First-principles data

Crystal  Space group  System  expt.  Functional  Remark  Result
BiCa$_4$ITe$_2$  I4/mmm  -  -  PET-OMat-S (machine-learned potential)  without LO-TO splitting  highest zone-center phonon frequency 169 cm-1
TaPd2  Cmcm  -  -  SOGGA  -  density of states within about 0.4 eV of the Fermi level 0.589 states/eV per atom
Mo3SSe4Te  Cm  -1.2% biaxial strain in the (100) plane  -  r2SCAN+D3(BJ)  -  lowest optical phonon at the zone centre (negative if imaginary) 87.57 cm⁻¹
Ba2CaTe3  P-3m1  -  -  PBEsol  -  volume 38 Å³/atom
CdHgS$_4$Zn$_2$  R3m  -  -  PBEsol  doubtful  static dielectric constant 12
BaMgAlSn2  I-4m2  -  -  PBEsol  -  lowest optical phonon at the zone centre (negative if imaginary) 47.05 cm⁻¹
chalcopyrite CuInSe2  I-42d  +1.6% uniaxial strain along [110]  -  r2SCAN  -  mean transverse strain -0.511 %
Cu2CdSnTe4  I-42m  +0.75% uniaxial strain along [100]  -  r2SCAN  -  energy relative to the unstrained cell 0.189 meV/atom; uniaxial stress, positive in tension 0.268 GPa
Fe$_3$Nb$_2$Sn$_2$  R3m  -  -  LDA  -  mean electron effective mass 0.34 m_e
ε1-copper germanide  Pmmn  under biaxial strain of +3% in the (010) plane  -  PBEsol  -  density of states within about 0.2 eV of the Fermi level 0.281 states/eV per atom; mean in-plane stress, positive in tension 5.748 GPa
Cd$_2$InKSe$_4$  I-42m  -  -  WC  doubtful: it relaxed to a cell whose proportions differ from the given one's by over 8%  volume 30 Å³/atom
PtS$_3$SeTi  P3m1  under biaxial strain of +1.6% in the (0001) plane  -  LDA  -  density of states within about 0.2 eV of the Fermi level 0.366 states/eV per atom; energy relative to the unstrained cell 4.914 meV/atom; mean in-plane stress, positive in tension 2.729 GPa
AlGa$_4$InP$_4$Sb$_2$  P1  -  -  SOGGA  doubtful  hole mass (harmonic mean over directions) 0.162 m_e
manganese dioxide (MnO$_2$)  Pnnm  at p = 4.5 GPa  MnO2 (lambda, delithiated spinel, Fd-3m) at ambient pressure: highest zone-centre phonon 640 cm⁻¹ (powder, ex situ Raman mapping)  HSE06  doubtful; without LO-TO splitting  highest zone-center phonon frequency 840 cm-1
Bi$_3$Br$_4$LuO$_4$  I4mm  -  -  rVV10  -  bulk modulus 42 GPa
O$_8$PbSi$_2$Sn  C2/m  -  -  PET-OMAD-S (machine-learned potential)  -  lowest optical phonon at the zone centre (negative if imaginary) 92.09 cm⁻¹